Calculated properties

Within GGA-PBEsol, vanadium monotelluride [Cmcm, no. 63] (ε_[100] = +1.2%, uniaxial) is found to have a volume of 21 Å³ per atom. Measurements on unstrained VTe (P63/mmc) find a volume of 20.61 Å³/atom (diffraction).